Simulation summary

Calculations on ordered In₁.₅Ga₀.₅AsBi (No. 115) (using the In₃GaAs₂Sb₂ cell parameters) with hybrid DFT (HSE06) yield a calculated VBM–CBM gap of 0.00 eV.
With DFT (PBE), we obtain for YAl₃O₆ (No. 12) a calculated VBM–CBM gap of 4.42 eV.
With revPBE+D3, we obtain for ordered Cd₀.₇₅Zn₀.₂₅Te₀.₅Se₀.₅ (No. 35) (under uniaxial strain of +1.5% in the [010] direction, other dimensions fixed) a calculated VBM–CBM gap of 0.73 eV.
With hybrid DFT (HSE06), we obtain for Zn2TeS (P-4m2) a calculated VBM–CBM gap of 1.84 eV. In experiments on ZnS0.5Te0.5 (alloy), the band gap is 2.36 eV.
With GW (G0W0@LDA), we obtain for CsMgF₃ (cesium magnesium fluoride) (No. 221) (using the RbMgF₃ cell parameters) a calculated VBM–CBM gap of 10.98 eV.
Calculations on fluorite cadmium(II) fluoride (-1% biaxial strain parallel to (111)) with AM05 yield a calculated VBM–CBM gap of 2.87 eV. In experiments on unstrained CdF2 (Fm-3m), the band gap is 8.0 eV (approximate value).
Calculations on YInGa₂O₆ (No. 164) (using the ScInGa₂O₆ cell parameters) with DFT (PBE) yield a calculated VBM–CBM gap of 2.09 eV.
Calculations on ScI₃ (scandium triiodide) (No. 162) with rev-vdW-DF2 yield a calculated VBM–CBM gap of 1.95 eV.
With PBE0, we obtain for alpha-sodium hydroxide (starting from the Cmcm structure) a calculated VBM–CBM gap of 5.26 eV.
Calculations on trigonal Te (P3121) (+3% shear strain between [1-100] and [0001]) with hybrid DFT (HSE06) yield a calculated VBM–CBM gap of 0.28 eV. Experiment gives unstrained Te (P3121) a band gap of 0.33 eV (0 K).
Calculations on ordered YSc₀.₅Ga₀.₅N₂ (No. 160) with DFT (PBEsol) yield a calculated VBM–CBM gap of 0.50 eV.
Calculations on TaWSe₄ (No. 164) (+1.6% strain applied along the [1-100] axis) with PBE+D3(BJ) yield a calculated VBM–CBM gap of 0.00 eV.
With HSE06@PBE, we obtain for HfSSe (P-3m1) (P-3m1 order with 25% unlike pairs) a calculated VBM–CBM gap of 1.36 eV.
Calculations on TaRuO₄ (No. 14) with vdW-DF-cx yield a calculated VBM–CBM gap of 0.00 eV.
Calculations on BaSrZrSnO₆ (No. 129) with DFT (PBE) yield a calculated VBM–CBM gap of 2.35 eV.
Calculations on ordered GeS₀.₅Se₁.₅ (No. 5) (+1% biaxial strain parallel to (100)) with HSE06@PBE yield a calculated VBM–CBM gap of 2.64 eV.
Calculations on AgInTe2 (I-42d) with DFT (r2SCAN) yield a calculated VBM–CBM gap of 0.53 eV. In experiments on it, the band gap is 1.04 eV.
With DFT (r2SCAN), we obtain for ordered Hf₀.₅Ti₀.₅MoSi₄ (No. 6) (+1.6% (100) biaxial strain, out-of-plane dimension fixed) a calculated VBM–CBM gap of 0.00 eV.
With HSE06@PBE, we obtain for polar orthorhombic zirconium dioxide (+1% (001) biaxial strain, out-of-plane dimension fixed) a calculated VBM–CBM gap of 5.87 eV. Measurements on unstrained ZrO2 (phase not stated) find a band gap of 5.8 eV.
Calculations on ordered Mg₀.₅Zn₀.₅O (No. 8) with GW (G0W0@PBE) yield a calculated VBM–CBM gap of 3.73 eV. When Mg0.5Zn0.5O (alloy) is measured, the band gap is 4.5 eV (film).
Calculations on ZrSe₂ (zirconium diselenide) (No. 164) with hybrid DFT (HSE06) (remark: doubtful: the step to a band edge, which was taken from another method's bands, may not hold here) yield a calculated VBM–CBM gap of 0.63 eV. Experimentally, it has a band gap of 1.12 eV (single crystal, optical absorption).
With DFT (LDA), we obtain for In₃Ga₂Al₂P₇ (No. 160) (+2.4% (10-10) biaxial strain, out-of-plane dimension fixed) a calculated VBM–CBM gap of 0.63 eV.
With WC, we obtain for ScAlO₃ (scandium aluminate) (No. 146) a calculated VBM–CBM gap of 4.40 eV.
With DFT (PBEsol), we obtain for PtNiGeSi (No. 26) (sheared by +2.25% between the [001] and [100] axes) a calculated VBM–CBM gap of 0.00 eV.